{"formula": "V5Mo", "sg": "P-3m1, no. 164", "xc": "DFT (r2SCAN)", "atomic volume [Å3/atom]": 13.6}
{"formula": "zincblende InN", "case": "at 15 GPa", "xc": "DFT (r2SCAN)", "atomic volume [Å3/atom]": 14.3, "observed": "InN (P63mc) at ambient pressure: volume = 15.39 Å³/atom (diffraction)"}
{"formula": "monoclinic BaBiO3", "sg": "C2/m, no. 12", "xc": "PET-OMat-S (machine-learned potential)", "atomic volume [Å3/atom]": 17.2, "observed": "volume = 16.51 Å³/atom (diffraction)"}
{"formula": "ordered SnZnSe1.75Te0.25", "sg": "P3m1, no. 156", "xc": "DFT (r2SCAN)", "atomic volume [Å3/atom]": 30.3}
{"formula": "Ta2B", "sg": "I4/mcm, no. 140", "case": "+4.5% biaxial strain in the (001) plane", "xc": "DFT (LDA)", "atomic volume [Å3/atom]": 14.0, "observed": "unstrained Ta2B (I4/mcm): volume = 13.56 Å³/atom (diffraction)"}
{"formula": "Mg3MnO4", "sg": "Pmmm, no. 47", "case": "-0.8% biaxial strain in the (010) plane", "xc": "rigid-ion Morse (force field)", "atomic volume [Å3/atom]": 9.8}
{"formula": "MgCdGe", "sg": "F-43m, no. 216", "case": "+1.5% uniaxial strain along [111]", "xc": "PET-OMAD-S (machine-learned potential)", "atomic volume [Å3/atom]": 21.8}
{"formula": "Ta8Mg", "sg": "I4/mmm, no. 139", "xc": "PET-OMAD-S (machine-learned potential)", "atomic volume [Å3/atom]": 17.8}
{"formula": "Co5Ni3", "sg": "Cmmm, no. 65", "case": "+2.25% uniaxial strain along [100]", "xc": "MEAM (force field)", "atomic volume [Å3/atom]": 11.1}
{"formula": "Pb5SnTe6", "sg": "C2/m, no. 12", "xc": "WC", "atomic volume [Å3/atom]": 33.5}
{"formula": "Ti2MoPt", "sg": "P4/mmm, no. 123", "xc": "MACE-MPA-0 (machine-learned potential)", "atomic volume [Å3/atom]": 15.8}
{"formula": "AgMnTiSe4", "sg": "Imma, no. 74", "xc": "MACE-MPA-0 (machine-learned potential)", "atomic volume [Å3/atom]": 23.0}